First-principles data

| crystal | symmetry | case | experimental value | functional | remark | result |
|---|---|---|---|---|---|---|
| tetragonal Co4Cu3 | I4/mmm | -2% [100] uniaxial strain | - | r2SCAN | - | density of states within about 0.2 eV of the Fermi level 0.629 states/eV per atom; spin polarisation near the Fermi level -59.32 %; largest spin moment on one atom 1.791 μB |
| tetragonal Zr4GaSi | I422 | external pressure of 6 GPa | - | LDA | - | density of states within about 0.2 eV of the Fermi level 0.742 states/eV per atom |
| orthorhombic RhCu2Al4 | Cmmm | (001) plane strained biaxially by +2% | - | optB86b-vdW | - | density of states within about 0.2 eV of the Fermi level 0.244 states/eV per atom |
| cubic Ti2MoCo | Fm-3m | - | - | PBEsol | - | density of states within about 0.2 eV of the Fermi level 0.972 states/eV per atom; mean Fermi velocity 3.080 10⁵ m/s |
| tetragonal LaIrPdSb2 | P4/nmm | -3% [001] uniaxial strain | - | vdW-DF-C09 | - | density of states within about 0.2 eV of the Fermi level 0.436 states/eV per atom |
| cubic YNiAu4 | F-43m | - | - | HSE06 | - | density of states within about 0.2 eV of the Fermi level 0.530 states/eV per atom |
| AuPb | P63/mmc | - | - | r2SCAN+SOC | - | density of states within about 0.2 eV of the Fermi level 0.342 states/eV per atom; mean Fermi velocity 10.43 10⁵ m/s |
| MnP-type NiSi | Pnma | - | - | r2SCAN+rVV10 | - | density of states within about 0.2 eV of the Fermi level 0.264 states/eV per atom |
| tetragonal CdIn8 | I4/mmm | - | - | r2SCAN | doubtful | density of states within about 0.2 eV of the Fermi level 0.392 states/eV per atom |
| monoclinic MoRu2 | C2/m | +2% [100] uniaxial strain | - | AM05 | - | density of states within about 0.2 eV of the Fermi level 0.836 states/eV per atom; energy relative to the unstrained cell 7.389 meV/atom; uniaxial stress, positive in tension 8.311 GPa |
| WAu4 | R-3m | - | - | PBEsol | - | density of states within about 0.2 eV of the Fermi level 0.505 states/eV per atom |
| monoclinic Ca2ZnSn2 | C2/m | - | - | vdW-DF-C09 | - | density of states within about 0.2 eV of the Fermi level 0.291 states/eV per atom |
| orthorhombic PtAg3Cu4 | Pmm2 | (100) plane strained biaxially by +1.5% | - | LDA | - | density of states within about 0.2 eV of the Fermi level 0.246 states/eV per atom |
| cubic perovskite SrFeO3 | Pm-3m | - | ordered moment 2.7 μB (cubic perovskite, for Fe, 77 K, stoichiometric, helical order) | optB88-vdW | - | density of states within about 0.2 eV of the Fermi level 0.227 states/eV per atom; spin polarisation near the Fermi level -29.24 %; largest spin moment on one atom 2.844 μB |
| monoclinic MgRh6Pt | C2/m | external pressure of 7.5 GPa | - | r2SCAN | - | density of states within about 0.2 eV of the Fermi level 1.061 states/eV per atom |
| rhombohedral Co3Ga2In2 | R-3m | (10-10) plane strained biaxially by -1.5% | - | PBEsol | - | density of states within about 0.2 eV of the Fermi level 0.827 states/eV per atom; energy relative to the unstrained cell 4.638 meV/atom; mean in-plane stress, positive in tension -3.244 GPa |
| tetragonal Zr2Si | I4/mcm | -0.75% [001] uniaxial strain | - | r2SCAN | - | density of states within about 0.2 eV of the Fermi level 0.444 states/eV per atom; energy relative to the unstrained cell 0.747 meV/atom; uniaxial stress, positive in tension -1.678 GPa |
| monoclinic AuAl | P2_1/m | - | - | PBEsol | - | density of states within about 0.2 eV of the Fermi level 0.229 states/eV per atom |
| Sr2CdGeN | P21/m | -3% biaxial strain in the (001) plane | - | LDA | - | density of states within about 0.2 eV of the Fermi level 0.420 states/eV per atom |
| monoclinic Ni3AlZn2Ga | C2/m | - | - | r2SCAN | - | density of states within about 0.2 eV of the Fermi level 0.494 states/eV per atom |
| L10 CoPt | P4/mmm | +3.38% shear strain between [100] and [001] | CoPt (P4/mmm): ordered moment 1.7 μB (for Co, on a powder) | r2SCAN+SOC | - | density of states within about 0.2 eV of the Fermi level 0.790 states/eV per atom; largest spin moment on one atom 2.144 μB; largest orbital moment on one atom, in size 0.073 μB |
| Mo2Co3Ni3 | P-6m2 | - | - | PBEsol | - | density of states within about 0.2 eV of the Fermi level 0.944 states/eV per atom |
| V5RhCd2 | P-4m2 | on the lattice of V5RhGa2 | - | r2SCAN | - | density of states within about 0.2 eV of the Fermi level 1.124 states/eV per atom |
| tetragonal Ti4RuAu | P4/mmm | +1.2% [001] uniaxial strain | - | MS-PBEl | - | density of states within about 0.2 eV of the Fermi level 0.569 states/eV per atom |